Simulation summary

HISS predicts that the neutral H interstitial in BaCuZnAl in R3m, no. 160 (periodic cell with 32 atoms) has a density of states within about 0.4 eV of the Fermi energy of 0.373 states/eV per atom.

hybrid DFT (HSE06) gives the La2AgCu(110) surface in P4/mmm, no. 123 (t_film = 13.1 Å) (remark: doubtful: it includes the strain energy of another functional's geometry) an E_surf of 0.81 J/m².

DFT (r2SCAN) gives the Ti4NbN4(100) surface in I4/m, no. 87 (t_film = 6.7 Å) an avg. NN distance r_NN of 1.997 Å, a slab thickness d between the centres of the outermost atoms of 6.001 Å and a minimum atomic pair distance r_min of 1.932 Å.

rev-vdW-DF2 predicts that Ta4GeS7 in Cm, no. 8 (near pair) has a density of states within about 0.4 eV of the Fermi energy of 0.564 states/eV per atom.

vdW-DF2 gives Li2IrI6 in P-31m, no. 162 a density of states within about 0.4 eV of the Fermi energy of 0.897 states/eV per atom.

r2SCAN+rVV10 predicts that a neutral H interstitial in SrFeO2Cl in C2/m (30-atom cell) (remark: not the ground state) has a net spin magnetic moment per cell of 29 Bohr magnetons and a largest local magnetic moment (spin contribution) of 3.904 Bohr magnetons.

r2SCAN+D4+SOC gives a neutral vacancy on the Ga sublattice (next to 2 Ga) in La3Ga3Al in P-1, no. 2 (28-atom cell, chemical potentials of the pure elements) (remark: doubtful: it includes the strain energy of another functional's geometry) a formation energy E_f of 2.35 eV.

PBEsol+DMFT gives a C atom occupying a S lattice site (site 3 of 3) in Ta2PdS6 in C2/m, no. 12 (on 1 of 18 sublattice sites) a maximum PM-phase persistent d-shell moment of 0.039 Bohr magnetons and a largest instantaneous d-electron local moment of 0.857 Bohr magnetons.

hybrid DFT (HSE06) gives a Zr atom occupying a Ti lattice site in Ti2Mo2Ru in I4/mmm, no. 139 (on 1 of 10 sublattice sites) an energy of substitution of 0.51 eV.

DFT (r2SCAN) gives a neutral In-on-Pt antisite defect (next to 6 In and 2 Pt) in Pt3In4 in R-3m, no. 166 (supercell size: 28 atoms, chemical potential limit: In-rich) a formation energy E_f of -0.43 eV.

DFT (r2SCAN) gives BaMgZn2Ga2 in P-3m1, no. 164 a density of states within about 0.4 eV of the Fermi energy of 0.423 states/eV per atom.

DFT (r2SCAN) predicts that TaVFe2P2 in Pmn21, no. 31 has a density of states within about 0.4 eV of the Fermi energy of 0.522 states/eV per atom and an energy of mixing ΔE_mix (reference states: VFeP and TaFeP, both in space group Pnma) of 6.727 meV per atom.

hybrid DFT (HSE06) predicts that a neutral vacancy on the O sublattice in BaAu2O2 in I41/amd, no. 141 (periodic cell with 30 atoms) has a calculated largest energy gap near the Fermi level of 2.447 eV and a calculated E_LUMO − E_HOMO of 2.447 eV.

BEEF-vdW gives a neutral vacancy on the Zn sublattice (site 1 of 3) in PtZn3 in C2/m, no. 12 (periodic cell with 32 atoms) a density of states within about 0.4 eV of the Fermi energy of 0.306 states/eV per atom.

WC predicts that the BeZnS2(100) surface in Pna21, no. 33 (t_film = 6.2 Å) (remark: doubtful: it includes the strain energy of another functional's geometry) has an E_surf of 0.67 J/m².

hybrid DFT (HSE06) predicts that the SrTiN2(100) surface in P4/nmm, no. 129 (t_film = 5.8 Å) has a calculated bandgap of 2.41 eV. As measured, bulk SrTiN2 (P4/nmm) has a band gap of 1.63 eV (polycrystal, optical absorption edge).

DFT (LDA) gives a (11-20) film of MgIr2Zn6 (about 7 Å thick ({10-10} on the underlying hexagonal axes)) (remark: doubtful) a density of states within about 0.2 eV of the Fermi energy of 0.348 states/eV per atom.

hybrid DFT (HSE06) gives the V4MoPt5(110) surface in P4/mmm, no. 123 (t_film = 5.7 Å) a calculated bandgap of 0.00 eV.

hybrid DFT (HSE06) predicts that the KNa2(10-10) surface in P63/mmc, no. 194 (t_film = 12.7 Å) has a work function φ of 2.42 eV.

HSE06+D3 predicts that Si2OSe3 in C2/m, no. 12 has a m_e* of 0.80 m₀.

BEEF-vdW gives the Ag5Cu2(11-20) surface in R-3m, no. 166 (t_film = 7.0 Å) a work function φ of 4.40 eV.

HLE17 predicts that the AsTe2(10-11) surface in P-3m1, no. 164 (t_film = 15.0 Å) (remark: doubtful) has a density of states within about 0.2 eV of the Fermi energy of 0.463 states/eV per atom.

DFT (r2SCAN) predicts that the (010) surface of InGa2Al2P5 in Cm (3.9 Å film) has a CBM depth below vacuum of 3.62 eV.

hybrid DFT (HSE06) predicts that a neutral Ge-on-Sn antisite defect in ordered Sn0.125Ge0.125Si0.75 in P3m1, no. 156 (periodic cell with 32 atoms) has a calculated largest energy gap near the Fermi level of 0.638 eV and a calculated E_LUMO − E_HOMO of 0.638 eV.

HISS predicts that a W atom occupying a Mo lattice site (site 2 of 2) in ZrMo3S8 in P-6m2, no. 187 (on 1 of 9 sublattice sites) has a density of states within about 0.4 eV of the Fermi energy of 0.089 states/eV per atom.

DFT-PBEsol predicts that Cs4IrSO3 in Cm has a total magnetic moment per atom of 0.11 μB/atom.

DFT (r2SCAN) gives neutral interstitial Al in BaMg7Al5 in Cm, no. 8 (periodic cell with 26 atoms) a density of states within about 0.4 eV of the Fermi energy of 0.383 states/eV per atom.

hybrid DFT (HSE06) gives HfZr6In in P-6m2, no. 187 a density of states within about 0.4 eV of the Fermi energy of 0.602 states/eV per atom.

r2SCAN+SOC gives NbMoPt2Al4 in Pmm2 a density of states within about 0.4 eV of the Fermi energy of 0.601 states/eV per atom.

hybrid DFT (HSE06) gives CaGeSeO6 in P312, no. 149 a calculated bandgap of 5.08 eV.

DFT-PBEsol predicts that a neutral Zr-on-Ir antisite in Zr4IrGa in P4/mcc (24-atom cell, from the pure elements) has a formation energy E_f of 2.88 eV.

HISS gives ScOCl in Pmmn, no. 59 (remark: doubtful) a directional harmonic mean hole mass ⟨1/m_h*⟩⁻¹ of 0.922 m₀.